{"compound": "hexagonal Ga2Se3", "space_group": "P6_122, no. 178", "system": "(0001) face, 9.6 Å film", "method": "PBEsol", "electron affinity (EA) [eV]": 4.62}
{"compound": "monoclinic NiCu2", "space_group": "C2/m, no. 12", "system": "(110) face, 4.9 Å film", "method": "MACE-MPA-0 (machine-learned potential)", "surface energy [J m⁻²]": 1.72}
{"compound": "tetragonal PbSbO2Br", "space_group": "I4mm, no. 107", "system": "(100) face, 3.9 Å film", "method": "HSE06", "electron affinity (EA) [eV]": 2.87}
{"compound": "GeBi2Te4", "system": "Cd substituting for Bi in a sheet, under +1% of biaxial strain in its plane, 1 in 8", "method": "r²SCAN", "largest single-site spin moment (m_max) [Bohr magnetons]": 0.076}
{"compound": "Pb2SSe", "space_group": "R-3m", "system": "neutral Se-on-S antisite, 28-atom cell, from the pure elements", "method": "PET-OMat-S (machine-learned potential)", "E_form [eV]": -0.01}
{"compound": "MnP-type RhGe", "method": "LDA", "remark": "doubtful: it includes the strain energy of another functional's geometry", "E_form [eV/atom]": -0.51, "measured": "formation enthalpy -113.8 kJ/mol (direct synthesis calorimetry)"}
{"compound": "BaZnOS", "space_group": "Cmcm", "system": "(100) surface, 5.9 Å film", "method": "PBEsol", "surface energy [J m⁻²]": 0.78}
{"compound": "alpha-Bi2Pd", "space_group": "C2/m", "system": "(001) surface, 11.2 Å film", "method": "PBEsol", "workfunction [eV]": 4.06}
{"compound": "beta-HgS", "method": "PET-MAD-S 1.6 (machine-learned potential)", "bulk modulus K [GPa]": 54, "measured": "HgS (cinnabar): bulk modulus 19.4 GPa (isothermal, powder XRD)"}
{"compound": "tetragonal CrZrN2", "space_group": "P4/mmm, no. 123", "system": "(110) face, 4.4 Å film", "method": "PBEsol", "magnetization M [Bohr magnetons per atom]": 0.62}
{"compound": "orthorhombic BN", "space_group": "Fmm2, no. 42", "system": "atomically thin sheet, 5 layers", "method": "HSE06@PBE", "electron affinity (EA) [eV]": 1.02, "measured": "BN (cubic, F-43m): electron affinity -0.3 eV"}
{"compound": "orthorhombic Au2In2SnSb", "space_group": "Amm2, no. 38", "method": "SCAN", "average DOS within approximately ±0.4 eV of the Fermi level [states/eV per atom]": 0.370}
{"compound": "trigonal Cd3Hg3S3Te2Se", "space_group": "P31m, no. 157", "system": "Ga(Hg), 1 in 9", "method": "r2SCAN+D3(BJ)-ATM", "theoretical energy gap between occupied and unoccupied states [eV]": 0.000}
{"compound": "orthorhombic CrO3", "space_group": "Ama2, no. 40", "method": "HSEsol", "theoretical maximum bandgap in the neighbourhood of the Fermi energy [eV]": 3.377, "theoretical energy gap between occupied and unoccupied states [eV]": 3.377, "measured": "optical gap 2.0 eV"}
{"compound": "monoclinic Hf2ZrNb2S10", "space_group": "Cm, no. 8", "method": "r2SCAN+D3(BJ)", "mean atomic volume [Å^3/atom]": 21.1}
{"compound": "W2MoS5Se", "space_group": "Cm", "method": "MACE-MPA-0+D3(BJ) (machine-learned potential)", "remark": "without LO-TO splitting", "highest phonon wavenumber at q = 0 (without LO–TO splitting) [cm⁻¹]": 453}
{"compound": "B8 AlAs", "method": "PBE+D3(BJ)", "theoretical Eg [eV]": 0.00, "measured": "AlAs (F-43m): band gap 2.16 eV"}
{"compound": "tetragonal Fe3Ni2", "space_group": "I4/mmm, no. 139", "system": "(110) face, 5.3 Å film", "method": "PBE", "theoretical Eg [eV]": 0.00}
{"compound": "orthorhombic Si2GeO6", "space_group": "C222, no. 21", "method": "MACE-MPA-0 (machine-learned potential)", "E_form [eV/atom]": -2.55}
{"compound": "orthorhombic KNaTe", "space_group": "Pnma, no. 62", "system": "(001) face, 9.4 Å film", "method": "PBE", "mean NN distance [angstrom]": 3.177, "separation of the film's two opposite outermost atomic planes [angstrom]": 7.978, "shortest interatomic distance [angstrom]": 3.018}
{"compound": "WMoS4", "space_group": "P-6m2", "system": "I substituting for S (next to 3 W), 1 in 16", "method": "r2SCAN+rVV10", "energy of substitution [eV]": 2.56}
{"compound": "tetragonal AlNbO4", "space_group": "I-4m2, no. 119", "method": "r²SCAN", "unit cell dimension a [angstrom]": 3.803, "c-axis lattice parameter [angstrom]": 9.462, "ρ [g/cm^3]": 4.462, "mean NN distance [angstrom]": 1.924, "average distance from Al to its 6 nearest neighbors [angstrom]": 1.926}
{"compound": "monoclinic In2GaAsP2", "space_group": "Cc, no. 9", "method": "PET-OMat-S (machine-learned potential)", "VRH shear modulus G [GPa]": 33.66, "Young's modulus (Voigt–Reuss–Hill average) [GPa]": 84.72, "largest normal-mode wavenumber at the simulation cell's Brillouin-zone center [cm⁻¹]": 331.6, "E_mix (ref. Ga3AsP2 and In3AsP2, both Cc) [meV per atom]": 9.266, "VRH Poisson's ratio": 0.259, "theoretical Vickers hardness (Hv, empirical model) [GPa]": 5.083}
{"compound": "4Hc-TaSe2", "space_group": "P63mc", "system": "sheet, 1 layer", "method": "PBE+D3(BJ)", "mean NN distance [angstrom]": 2.601, "distance between the outermost atomic planes [angstrom]": 3.365, "unit cell dimension a [angstrom]": 3.435}